Compound & Space group & Case & Theory & Theoretical energy band gap [eV] & expt. \\
\hline
Cd6Se5Te & Cm & - & r2SCAN & 0.83 & - \\
AlCo$_2$CuO$_4$ & C2/m & +0.75% (001) biaxial strain & PBEsol & 0.00 & - \\
CdS$_4$Sn$_3$ & P4mm & under 6 GPa pressure & PBEsol & 0.00 & - \\
PtS$_4$Ti & P2/m & - & GW (G₀W₀@PBE) & 1.01 & - \\
SrCl$_2$ (strontium chloride) & Pnnm & keeping the CaCl$_2$ lattice & optB88-vdW & 5.49 & unstrained SrCl2 (Fm-3m): band gap 7.5 eV (Cl K and L2) \\
CaTiO3 & R3m & - & GW (G₀W₀@PBE) & 4.07 & CaTiO3 (Pnma): band gap 3.2 eV (powder, 295 K, UV-vis absorption) \\
NiAs$_2$ (nickel diarsenide) & Pnnm & keeping the CuAs$_2$ lattice & PBEsol & 0.00 & unstrained NiAs2 (β, rammelsbergite, marcasite type, Pnnm): band gap 0.05 eV (ceramic, thermal gap, approximate, from data at 400-500 K, resistivity vs temperature) \\
Mg$_2$STe & P3m1 & - & GW (G₀W₀@PBE) & 2.90 & - \\